{"compound": "TiCrP", "space_group": "P-62m", "system": "at a pressure of 5 GPa", "method": "DFT (r2SCAN)", "computed band gap [eV]": 0.00}
{"compound": "ordered Hf0.5Zr0.5O2", "space_group": "P-4m2", "system": "uniaxial strain ∥ [001]: +3%, transverse dimensions constant", "method": "DFT (PBEsol)", "computed band gap [eV]": 4.39}
{"compound": "rhombohedral double perovskite Ba2BiTaO6", "lab value": "Ba2BiTaO6 (R-3): band gap = 3.2 eV (film, 40 nm, optical absorption)", "method": "HSE06+D3(BJ)-ATM", "computed band gap [eV]": 3.58}
{"compound": "Ga2AlN3", "space_group": "P3m1", "system": "at a pressure of 3 GPa", "lab value": "Ga2AlN3 (alloy, P63mc): band gap = 4.09 eV (film, photoluminescence peak)", "method": "DFT (PBE)", "computed band gap [eV]": 2.29}
{"compound": "LiAgCl2", "space_group": "R-3m", "system": "uniaxial strain ∥ [1-100]: +1.6%, transverse dimensions constant", "method": "HSE06@PBE", "computed band gap [eV]": 4.12}
{"compound": "CdHgBe3Se5", "space_group": "Imm2", "system": "+2.4% [100] uniaxial strain", "method": "vdW-DF2", "computed band gap [eV]": 1.34}
{"compound": "CuBiO2", "space_group": "Immm", "system": "-1.5% (010) biaxial strain", "method": "rVV10", "computed band gap [eV]": 0.62}
{"compound": "wurtzite cadmium(II) selenide", "lab value": "band gap = 1.74 eV (hexagonal)", "method": "DFT (PBEsol)", "computed band gap [eV]": 0.50}
{"compound": "lithium formate monohydrate (LiCH3O3)", "method": "PBE+D3(BJ)", "computed band gap [eV]": 5.25}
{"compound": "Li2Be2GeS", "space_group": "P4mm", "method": "HSE06@PBE", "computed band gap [eV]": 1.01}
{"compound": "manganese metagermanate", "space_group": "R3c", "system": "at a pressure of 10 GPa", "method": "DFT (r2SCAN)", "remark": "not the ground state; doubtful", "computed band gap [eV]": 1.28}
{"compound": "SnSSe", "space_group": "Cm", "lab value": "SnSSe (alloy, P-3m1): band gap = 1.59 eV (nanostructure, diffuse reflectance)", "method": "HSE06@PBE", "remark": "doubtful: the k-points may have missed a band edge, or a crossing of bands", "computed band gap [eV]": 1.35}